DFT results

HfTaF6 [Fm-3m]; HSE06 (remark: doubtful: a missing or small moment may come from starting with too little spin, or none; without LO-TO splitting); highest Γ-point phonon frequency 858 cm^-1
Ag₂TlGaSSe₃ [P1, triclinic]; LDA; volume per atom 24.8 Å³/atom
Fe₃Ni₃Sb₂As [P6̄, hexagonal]; r2SCAN (remark: not the ground state); mean density of states in a window of roughly ±0.4 eV centred on E_F 0.603 states/eV per atom; spin polarization ratio near the Fermi energy -26.29 %; maximum zone-centre vibrational frequency of the computational cell 277.9 cm^-1; maximum local spin moment 2.919 Bohr magnetons
Gd3GaO [Pm-3m], -2.4% uniaxial strain along [001]; HSE06 (remark: not the ground state); volume per atom 21.7 Å³/atom
CaFeCoSiP [Imm2]; r2SCAN; volume per atom 14.4 Å³/atom
sodium tin bromide [Cmc2₁, orthorhombic], under biaxial strain of +1% in the (010) plane; rVV10 (remark: without LO-TO splitting); highest Γ-point phonon frequency 177 cm^-1
BeHg₃TeS₃ [R3m, rhombohedral]; optB88-vdW (remark: doubtful: the gap is so narrow that the bands may be inverted); direction-averaged hole mass m_h (harmonic mean) 0.868 m0
BaTiNb2O8 [C2/m]; MS0 (remark: doubtful: it includes the strain energy of another functional's geometry); heat of formation -3.08 eV per atom
AgSc₂AsSe₂ [I4̄m2, tetragonal], uniaxial strain ∥ [100]: +3%, transverse dimensions constant; r2SCAN; calculated energy gap 1.30 eV
Sr₂CaO₃ [P3̄m1, trigonal], under biaxial strain of -1% in the (0001) plane; HSE06; calculated energy gap 4.83 eV
Si₄C₃Ge [Pmm2, orthorhombic], under biaxial strain of -1% in the (001) plane; HSE06; volume per atom 12.2 Å³/atom
BaPtSO₆ [P312, trigonal]; PBEsol; compression modulus 121 GPa
CaCuTeF [P4/nmm, tetragonal], under biaxial strain of +0.75% in the (001) plane; LDA; volume per atom 17.9 Å³/atom
Co4HfNbSi4 [Cmmm], +0.8% uniaxial strain along [100]; MACE-MPA-0 (machine-learned potential); energy difference ΔE with respect to the unstrained lattice 0.707 meV/atom; uniaxial stress (+ tensile, − compressive) 2.125 GPa
Ga₃N₂P [I4̄m2, tetragonal]; LDA; mean density of states in a window of roughly ±0.2 eV centred on E_F 0.059 states/eV per atom
HfMo₄ [R3̄m, rhombohedral]; PBEsol; mean density of states in a window of roughly ±0.2 eV centred on E_F 0.513 states/eV per atom; VRH shear modulus G 96.61 GPa; isotropic Young's modulus in the Voigt–Reuss–Hill (VRH) scheme 254.9 GPa; second-order elastic constant C11 357.5 GPa; second-order elastic constant C12 168.5 GPa; second-order elastic constant C13 183.9 GPa
ordered In₀.₇₅Ga₀.₂₅Sb₀.₂₅P₀.₂₅As₀.₅ [Cm, monoclinic]; r2SCAN; maximum zone-centre vibrational frequency of the computational cell 311.1 cm^-1; alloy formation enthalpy from the Cm parent compounds In₃GaP₂As₂ and In₃GaSb₂As₂ 30.73 meV/atom
Nb₂B₃ [Imm2, orthorhombic]; AM05; volume per atom 10.5 Å³/atom
CdSiN₂ [R3̄m, rhombohedral], cell parameters taken from CdCN₂; r2SCAN; mean density of states in a window of roughly ±0.2 eV centred on E_F 0.144 states/eV per atom
MgScNO [P4/mmm, tetragonal], uniaxially strained by -1.2% along [001]; HSE06; calculated direct band gap 1.988 eV
ScBi₂InO₆ [R3, rhombohedral]; r2SCAN; direction-averaged hole mass m_h (harmonic mean) 3.104 m0; VRH shear modulus G 36.60 GPa; isotropic Young's modulus in the Voigt–Reuss–Hill (VRH) scheme 96.15 GPa; second-order elastic constant C11 175.6 GPa; second-order elastic constant C12 97.46 GPa; second-order elastic constant C13 36.58 GPa
TiBiSe₂ [P6̄m2, hexagonal]; PBEsol; lowest zone-centre optic mode frequency (negative when imaginary) 33.92 cm^-1
platinum diboride [Pmmn, orthorhombic]; WC; mean density of states in a window of roughly ±0.2 eV centred on E_F 0.317 states/eV per atom
KLaHf₂O₆ [C2/m, monoclinic]; DD-r2SCANH+SOC; calculated energy gap 6.68 eV
fluorite-type barium fluoride, initial structure: C2/m; LDA; calculated direct band gap 6.855 eV; vs measured: smallest direct gap = 11.0 eV (far-UV reflectance)
Pt₃Cd [R3̄m, rhombohedral]; PET-OMAD-S (machine-learned potential); volume per atom 15.7 Å³/atom
Ge₁₁C [P3m1, trigonal]; HSE06; mean density of states in a window of roughly ±0.4 eV centred on E_F 0.056 states/eV per atom
VMo₂S₃Se₃ [P3m1, trigonal]; HISS (remark: doubtful); maximum local spin moment 1.807 Bohr magnetons
CaCuRuGe₂ [I4̄m2, tetragonal]; GAM; heat of formation -0.09 eV per atom
Ag₂AsS₃ [Imm2, orthorhombic]; TM (remark: doubtful: it relaxed to a cell whose proportions differ from the given one's by over 8%); mean density of states in a window of roughly ±0.2 eV centred on E_F 0.505 states/eV per atom
SrAgSi [P6₃/mmc, hexagonal]; PET-MAD-S 1.6 (machine-learned potential); compression modulus 55 GPa
Hf₂TiS₂Se₄ [P3m1, trigonal], under biaxial strain of -1.5% in the (0001) plane; PBEsol; mean density of states in a window of roughly ±0.2 eV centred on E_F 0.160 states/eV per atom